cubic gold dioxide (Fm-3m) by DFT (r2SCAN) => cell volume per atom 11.3 Å³ per atom
tetragonal BaNi<sub>2</sub>As<sub>2</sub> (I4/mmm), +1.5% biaxial strain parallel to (001) by DFT-LDA => cell volume per atom 18.9 Å³ per atom
monoclinic Ga<sub>8</sub>Se<sub>5</sub>S<sub>3</sub> (Cm) by PBE+D3(BJ) => cell volume per atom 23.5 Å³ per atom
tetragonal strontium magnesium molybdate (I4/m), under uniaxial strain of -2.4% in the [100] direction by DFT (PBEsol) => cell volume per atom 12.0 Å³ per atom [lab value: unstrained Sr2MgMoO6 (P-1): volume 12.27 Å³/atom (diffraction)]
trigonal silicon diselenide (P3<sub>1</sub>21), -0.5% biaxial strain parallel to (0001) by RPBE => cell volume per atom 28.2 Å³ per atom [lab value: unstrained SiSe2 (Ibam): volume 28.28 Å³/atom (diffraction)]
orthorhombic SrCaTiSnO<sub>6</sub> (Pmm2) by DFT-LDA => cell volume per atom 12.2 Å³ per atom
Ag2GaAlS4 (Fmm2) by r2SCAN+rVV10 => cell volume per atom 21.0 Å³ per atom
rhombohedral K<sub>3</sub>NaCrCl<sub>6</sub> (R-3m) by DFT (PBEsol) => cell volume per atom 28.2 Å³ per atom
Au (Im-3m) by DFT (PBE) => cell volume per atom 18.0 Å³ per atom [lab value: Au (Fm-3m): volume 16.88 Å³/atom (293 K, diffraction)]
TiV4Mo (F-43m) by CHGNet 0.3.0 (machine-learned potential) => cell volume per atom 14.4 Å³ per atom
orthorhombic bismuth oxyiodide (Pnma) by PBE+D3(BJ) => cell volume per atom 25.2 Å³ per atom [lab value: BiOI (P4/nmm): volume 24.34 Å³/atom (295 K, diffraction)]
rhombohedral ZnHgSTe (R3m) by Stillinger-Weber (force field) => cell volume per atom 26.6 Å³ per atom